Calculated properties

r2SCAN+rVV10 gives a 2D sheet of InSbTe3 (space group C2/m) (2 layers) a work function of 5.05 eV.
PBE+D3(BJ) predicts that the point defect v_{Cd}× (11-fold site) in γ-brass Au5Cd8 (26-atom cell) (remark: doubtful) has a DOS within ~0.4 eV of EF of 0.301 states/eV per atom.
Measurements on BaS2 (C2/c) find a volume of 29.04 Å³/atom (diffraction). PBE predicts that BaS2 (barium disulfide) (space group C2/c) has a cell volume per atom of 29.9 Å³ per atom.
r2SCAN predicts that the point defect Nb_{Mo} in 2H-molybdenum(IV) selenide (under +3% of biaxial strain in the (0001) plane, 25% Nb) (remark: doubtful: the moment doesn't fit the electron count, so bands are partly filled on this k-mesh) has a net μ_spin per cell of 0.807 μ_B and a maximum atom-resolved spin moment of 0.512 μ_B.